Measurements on CsMoO6P (Fddd) find a volume of 15.39 Å³/atom (diffraction). At the r2SCAN meta-GGA level, CsMoO6P (space group Fddd) shows an average volume per atom of 15.8 Å³ per atom.
According to r2SCAN meta-GGA, Bi3O4At (space group P4/mmm) has an average volume per atom of 19.8 Å³ per atom.
At the r2SCAN meta-GGA level, MnFe3Rh12 (space group P4/mmm) shows an average volume per atom of 13.6 Å³ per atom.
At the r2SCAN meta-GGA level, VPdNiSe4 (space group Imma) shows an average volume per atom of 19.8 Å³ per atom.
At the r2SCAN meta-GGA level, Au2AgPt (space group Cm) shows an average volume per atom of 16.8 Å³ per atom.
According to r2SCAN+rVV10, In3YTe6 (space group P21/m) has an average volume per atom of 31.0 Å³ per atom.
According to r2SCAN+rVV10, Mg2KCs3Cl8 (space group P-3m1) has an average volume per atom of 33.4 Å³ per atom.
According to r2SCAN+rVV10, La8GeP3Te4 (space group R-3m) has an average volume per atom of 31.0 Å³ per atom.